Calculated properties

Ga2NP (P-4m2); PBEsol; shear modulus (VRH average) 66.61 GPa; Hill-averaged Young's modulus 168.2 GPa; single-crystal elastic constant C11 220.3 GPa; single-crystal elastic constant C12 49.35 GPa; single-crystal elastic constant C13 87.70 GPa; single-crystal elastic constant C33 174.1 GPa
SbSI (P2₁/m, No. 11); HSE06@PBE; computed electronic band gap 1.98 eV; vs expt.: SbSI (phase not stated): optical gap = 1.79 eV (indirect forbidden gap, powdered single crystals, diffuse reflectance)
ottemannite Sn₂S₃ (Pnma, No. 62), +2.25% shear, axes [010] and [001]; rev-vdW-DF2 (remark: doubtful); conduction-band effective mass 0.79 m_0
Ga3AlPSb3 (Cm), +3.6% shear strain between [100] and [010]; PBE; ⟨dNN⟩ 2.537 Å; shortest Al–X distance (X in the first shell) 2.416 Å; longest Al–X distance (X = first-shell neighbor) 2.704 Å
Ge₂Si (C2/m, No. 12), at 4 GPa; LDA; volume 20.1 Å³ per atom
In5P4As (Cm); AM05; hole effective mass (harmonic mean over directions) 0.094 m_0
ZrW₂NbC₄ (Pmm2, No. 25), at 5 GPa; PBE; near-Fermi-level density of states (DOS, window half-width ≈ 0.2 eV) 0.575 states/eV per atom
Ca2TiPtO6 (C2/m); MACE-MPA-0+D3(BJ) (machine-learned potential); incompressibility 171 GPa
Ta2WCo9 (P-3m1); SevenNet-l3i5 (machine-learned potential); incompressibility 270 GPa
Au₅Cu₃Sn₈ (P2/m, No. 10); PBEsol; ΔEf -0.17 eV per atom
RbF (P6₃/mmc, No. 194); GW (G₀W₀@PBE); computed minimum direct band gap 8.122 eV; vs expt.: RbF (NaCl structure, Fm-3m): band gap = 10.3 eV
VReS₂Te₂ (Pm, No. 6); PBE+D3(BJ); crystallographic density Dx 7.636 g/cc; ⟨dNN⟩ 2.458 Å; a 5.876 Å; unit-cell edge length b 3.161 Å; lattice parameter c 13.06 Å; conventional unit-cell parameter β 94.31 deg
Mn₅O₈ (C2/m, No. 12), -3.6% [010] uniaxial strain; PBEsol (remark: doubtful: this method may have relaxed the cell to another structure than the given one); a 9.714 Å; unit-cell edge length b 5.455 Å; lattice parameter c 4.901 Å; crystallographic density Dx 5.229 g/cc; ⟨dNN⟩ 1.880 Å; shortest O–X distance (X in the first shell) 1.843 Å; vs expt.: Mn5O8 (C2/m): a = 10.34, b = 5.72, c = 4.85 Å (powder X-ray diffraction, on the paper's own axes); unstrained Mn5O8 (monoclinic, C2/m): density = 4.85 g/cm³ (293 K)
KInHf₂O₆ (P4/mmm, No. 123), at 5 GPa; PET-MAD-S 1.6 (machine-learned potential); volume 13.2 Å³ per atom
ordered Hf₀.₅Zr₀.₅Mo₂ (F-43m, No. 216); r2SCAN (remark: doubtful: it includes the strain energy of another functional's geometry); ΔEf -0.15 eV per atom
ordered CdSe₀.₂Te₀.₈ (I-4, No. 82); GLLB-SC; conduction-band effective mass 0.09 m_0